[DFT-LDA] orthorhombic CsKMgPb (space group Ama2, no. 40), Ba on the K site, on 1 of 8 sublattice sites (remark: doubtful: it includes the strain energy of another functional's geometry): substitutional energy = -0.34 eV
[HSEsol+SOC] monoclinic BrI2La (space group P2_1/m, no. 11), (001) face, 15.0 Å thick film: ionization energy = 6.94 eV
[DFT (PBEsol)] MnTe6Ti2, neutral missing Te atom (next to 1 Mn and 2 Ti) in a sheet, calculated in a cell of 27 atoms: thickness d from the bottommost to the topmost atom = 3.664 Å, average outward displacement of the defect's nearest neighbors = 0.290 Å, maximum host-atom displacement = 0.327 Å
[rVV10] 2H-molybdenum ditelluride (space group P6_3/mmc, no. 194), Hf on the Mo site, on 1 of 8 sublattice sites: theoretical widest gap in the density of states around EF = 0.221 eV [experiment: undoped MoTe2 (2H hexagonal, P63/mmc): band gap 0.83 eV]
[DFT (PBEsol)] YbRh2 (space group Fd-3m), neutral Rh-on-Yb antisite, 24-atom cell: spin polarisation near the Fermi level = -28.64 %, largest local spin magnetic moment μ_spin = 0.337 μB
[DFT (PBEsol)] tetragonal Co2Sb2Sr (space group I4/mmm, no. 139), (101) face, 12.0 Å thick film: magnetic moment = 0.16 μB per atom
[HSE06 hybrid DFT] orthorhombic AlInSi2Sr3 (space group Imm2, no. 44), (010) face, 4.8 Å thick film: electronic density of states near the Fermi level (within about 0.2 eV) = 0.750 states/eV per atom
[r2SCAN meta-GGA] orthorhombic ordered W0.75Mo0.25C (space group Imm2, no. 44): atomic volume = 10.4 A^3/atom
[PET-OMat-S (machine-learned potential)] monoclinic CLa4Se3 (space group P2/c, no. 13), neutral missing La atom (next to 2 C and 4 Se), relative to the pure elements, supercell of 32 atoms: defect formation enthalpy ΔHf = 2.68 eV
[DFT (PBEsol)] tetragonal ordered In0.5Al0.5P (space group I-42d, no. 122), (110) face, 4.0 Å thick film: ionization energy = 5.74 eV
[r²SCAN+rVV10] triclinic ordered PbS0.75Se0.25 (space group P-1, no. 2), neutral missing Pb atom (next to 4 S and 2 Se), relative to the pure elements, supercell of 32 atoms (remark: doubtful): defect formation enthalpy ΔHf = 2.45 eV
[PET-OMat-S (machine-learned potential)] monoclinic Al2Fe9In10 (space group C2, no. 5): transverse acoustic velocity vT in polycrystalline form = 2.295 km/s, elastic-constant Debye temperature TD = 295.1 K